formula & space group & method & result & measured \\
\hline
rock-salt tin(II) selenide & #225 & DFT-PBEsol & calculated density 6.256 g/cm³; average nearest-neighbor distance ⟨d$_{NN}$⟩ 2.971 angstrom; a 5.943 angstrom; average nearest-neighbor distance at the 6-coordinate Sn site 2.971 angstrom & a = 6.02 Å (cF8); SnSe (Pnma): density = 6.18 g/cm³ (theoretical (fully dense) density) \\
ReSSe & #160 & PBE+D3(BJ) & calculated density 9.195 g/cm³; average nearest-neighbor distance ⟨d$_{NN}$⟩ 2.438 angstrom; a 3.131 angstrom; unit-cell parameter c 18.96 angstrom; average nearest-neighbor distance at the 6-coordinate Re site 2.474 angstrom & - \\
Cu$_2$O$_2$Pb & #15 & DFT-r2SCAN & calculated density 8.071 g/cm³; average nearest-neighbor distance ⟨d$_{NN}$⟩ 1.935 angstrom; a 8.147 angstrom; unit-cell edge length b 8.341 angstrom; unit-cell parameter c 6.006 angstrom; lattice parameter β (conventional cell) 132.4 deg & a = 8.223, b = 8.289, c = 6.015 Å (diffraction, on the paper's own axes) \\
Ga$_2$In$_4$P$_3$Sb$_3$ & #156 & DFT-PBEsol & calculated density 5.222 g/cm³; average nearest-neighbor distance ⟨d$_{NN}$⟩ 2.571 angstrom; a 4.278 angstrom; unit-cell parameter c 21.20 angstrom; average nearest-neighbor distance at the 4-coordinate P site 2.540 angstrom & - \\
AsIn$_2$P & #115 & DFT (LDA) & calculated density 5.366 g/cm³; average nearest-neighbor distance ⟨d$_{NN}$⟩ 2.551 angstrom; a 4.187 angstrom; unit-cell parameter c 5.923 angstrom; average nearest-neighbor distance at the 4-coordinate In site 2.565 angstrom & - \\
fluorite-type PtSn2 & Fm-3m & DFT-PBEsol & calculated density 10.73 g/cm³; average nearest-neighbor distance ⟨d$_{NN}$⟩ 2.790 angstrom; a 6.444 angstrom; average nearest-neighbor distance at the 4-coordinate Sn site 2.790 angstrom & a = 6.42 Å (fluorite, 298 K) \\
ORb & #194 & DFT-r2SCAN & calculated density 4.076 g/cm³; average nearest-neighbor distance ⟨d$_{NN}$⟩ 2.218 angstrom; a 4.585 angstrom; unit-cell parameter c 9.083 angstrom; minimum nearest-neighbour distance for Rb 2.756 angstrom & ORb (Immm): density = 3.6 g/cm³ \\
Ge & Ia-3 & DFT-r2SCAN & calculated density 5.706 g/cm³; average nearest-neighbor distance ⟨d$_{NN}$⟩ 2.430 angstrom; a 6.967 angstrom; average nearest-neighbor distance at the 4-coordinate Ge site 2.490 angstrom & density = 5846 kg/m³, or 5.846 g/cm³ (δ, cubic, metastable, decompressed from high pressure), a = 6.932 Å (BC8, 298 K, metastable, recovered from high pressure, powder X-ray diffraction) \\
B$_2$CoMn & #11 & DFT-PBE & calculated density 6.994 g/cm³; average nearest-neighbor distance ⟨d$_{NN}$⟩ 1.961 angstrom; a 4.008 angstrom; unit-cell edge length b 3.018 angstrom; unit-cell parameter c 5.319 angstrom; lattice parameter β (conventional cell) 90.63 deg & - \\
Cd$_2$MgTe$_3$ & #44 & DFT-PBEsol & calculated density 5.154 g/cm³; average nearest-neighbor distance ⟨d$_{NN}$⟩ 2.794 angstrom; a 4.587 angstrom; unit-cell edge length b 13.73 angstrom; unit-cell parameter c 6.464 angstrom; average nearest-neighbor distance at the 4-coordinate Te site 2.804 angstrom & - \\
Al$_2$NP & #156 & PBE+D3(BJ) & calculated density 3.043 g/cm³; average nearest-neighbor distance ⟨d$_{NN}$⟩ 2.106 angstrom; a 3.293 angstrom; unit-cell parameter c 11.49 angstrom; average distance from the Al site to the atoms in its nearest-neighbour shell 2.148 angstrom & - \\
rhombohedral germanium(II) selenide & - & DFT-PBEsol & calculated density 5.792 g/cm³; average nearest-neighbor distance ⟨d$_{NN}$⟩ 2.669 angstrom; a 3.916 angstrom; unit-cell parameter c 9.820 angstrom; average nearest-neighbor distance at the 6-coordinate Se site 2.797 angstrom & c = 10.01 Å (powder XRD); GeSe (Pnma): density = 5.6 g/cm³ \\